Computed values

Task: estimate the RPBE result for the (0001) surface of EuNiSb (P63/mmc).
Answer: adsorption energy of atomic carbon at the GGA-RPBE level 3.42 eV, adsorption energy of atomic oxygen at the GGA-RPBE level -1.03 eV and RPBE adsorption energy difference E_ads(C) − E_ads(O) 4.45 eV

Task: estimate the DFT-r2SCAN result for Li4V2O5 (lithium vanadium oxide) (C2/m, No. 12).
Answer: ΔHf -2.4 eV per atom

Q: What does DFT-r2SCAN give for ZrAl3-type Pd3Tl (I4/mmm)?
A: The ΔHf is -0.2 eV per atom.

Q: What does the learned potential PET-MAD (on structures that it relaxed and DFT didn't) give for Mg2B2O5 (dimagnesium diborate) (P-1, No. 2) (ion: Mg, by: vacancy)?
A: The activation energy for Mg vacancy hopping (machine-learned force field) is 1.07 eV.

Q: What does r²SCAN+rVV10 give for the (100) surface of ThNH (P42/mmc)?
A: The E_surf is 1.3 J/m².

Q: What does DFT-r2SCAN give for CaCu5-type YCu5 (P6/mmm, No. 191)?
A: The atomic volume is 15 Å3/atom.
Experimentally, it has a volume of 14.76 Å³/atom (diffraction).

Task: estimate the HSE06+D3 result for KPbOF (P4/nmm).
Answer: atomic volume 22 Å3/atom

Task: estimate the r²SCAN+U, scaled to measurement result for Y4Zr3O12 (yttrium zirconium oxide) (P-1, No. 2).
Answer: r2SCAN+U photon energy of the ²E_g → ⁴A_2g line of tetravalent manganese 1.88 eV

Q: What does DFT-r2SCAN give for CaIrSi (calcium iridium silicide) (P213, No. 198)?
A: The ΔHf is -0.8 eV per atom.

Q: What does r²SCAN (on a learned potential's structures, which DFT didn't relax again where its forces were small, with any size correction from that potential's own relaxations) give for Ca2LuNbO6 (calcium lutetium niobium oxide) (P21/c, No. 14)?
A: The calcium vacancy migration energy is 2.66 eV.

Task: estimate the DFT-r2SCAN result for Ta2BeB3 (tantalum beryllium boride) (Fmmm, No. 69).
Answer: ΔHf -0.7 eV per atom

Task: estimate the DFT-PBE result for LaRu2Si2 (I4/mmm).
Answer: net spin moment 0.0 μB per atom

Q: What does DFT-PBE give for L12 ScPt3 (Pm-3m)?
A: The ΔHf is -1.0 eV per atom.
In the lab, it shows a formation enthalpy of -380 kJ/mol.

Task: estimate the DFT-r2SCAN result for Na2ThAs2 (sodium thorium arsenide) (P-3m1, No. 164).
Answer: atomic volume 26 Å3/atom

Task: estimate the r²SCAN+rVV10 result for Be3 Po2 Te2 Zn1 (Pm, No. 6).
Answer: ΔHf -0.3 eV per atom

Task: estimate the PBEsol result for Si: the Si(001) surface with 1 As, 2 B and 1 H added, structure 4c81d7.
Answer: E − E_initial -0.01 eV

Task: estimate the PBE result for the Σ3(112) grain boundary in vanadium with segregated boron.
Answer: grain boundary formation energy -0.401 J/m², ΔE_seg -0.748 eV per solute, weakest-bound solute segregation energy -0.748 eV and excess free volume per unit boundary area 0.391 Å

Q: What does LDA (rigid bands) give for CH3|Ge2|H with 11×10¹² holes per cm²?
A: The bandgap Stark shift is 2 meV, the gate bias is -0.244 V and the capacitance-equivalent thickness t_CET is 1.67 nm.

Task: estimate the DFT-r2SCAN result for TmCuGe (thulium copper germanide) (P63mc, No. 186) (remark: 4f moments left out).
Answer: net spin moment 0.0 μB per atom

Task: estimate the PBE (216 sites) and PyCCE result for NV⁻ in diamond ([¹³C] = 0.5%).
Answer: C-13 Fermi contact constant AFC at C1 119 MHz, nuclear-spin memory qubits per defect center 0.176, Ramsey coherence time T2* 3.93 µs and T2 1.93 ms

Task: estimate the HSE (33% exact exchange) defect energies with PBEsol corrections in mass action result for GaAs, doped with 10^16.6 cm⁻³ Mg, grown at 700 °C with anion share 0.5 (remark: an upper limit).
Answer: log₁₀(compensating charge density/cm⁻³) 12

Task: estimate the r²SCAN+D4 result for GaAl3Sb4 (gallium aluminum antimonide) (I-42m, No. 121).
Answer: net spin moment 0.0 μB per atom

Q: What does DD-r²SCANH with spin-orbit coupling give for NaSbF6 (Fm-3m)?
A: The computed Eg is 13.1 eV.

Q: What does r²SCAN give for Al-doped 4H-SiC (N_Al = 10^20.3 cm⁻³, T_growth = 2200 °C, anion share = 1)?
A: The log10 of the free hole concentration p in cm⁻³ is 20.11, the log₁₀(compensating charge density/cm⁻³) is 16.07 and the supersaturation (μ − μ_sat) is -0.359 eV.

Q: What does DFT-r2SCAN give for ThSb (thorium monoantimonide) (Fm-3m, No. 225)?
A: The ΔHf is -1.1 eV per atom.

Task: estimate the DFT-r2SCAN result for BCl3 (boron(III) chloride) (P63/m, No. 176).
Answer: net spin moment 0.0 μB per atom

Q: What does HSE06+D3 give for Al2 Cd1 Po1 Te3 (P3m1, No. 156)?
A: The ΔHf is -0.3 eV per atom.

Task: estimate the r²SCAN+rVV10 result for the (001) face of Ir4Cd2B3 (iridium cadmium boride) (Amm2, No. 38).
Answer: E_surf 1.0 J/m²

Task: estimate the DFT-PBE result for Sr2Ta3N6 (strontium tantalum nitride) (C2/m, No. 12).
Answer: net spin moment 0.0 μB per atom

Q: What does r²SCAN+rVV10 give for F4 Ge5 O8 (100) (P2/m, No. 10)?
A: The E_surf is 0.2 J/m².

Task: estimate the DFT-r2SCAN result for weberite lead pyroantimonate (Ima2, No. 46).
Answer: computed Eg 2.4 eV

Q: What does r²SCAN+rVV10 give for La2BiO2 (lanthanum bismuth oxide) (I4/mmm, No. 139)?
A: The atomic volume is 23 Å3/atom.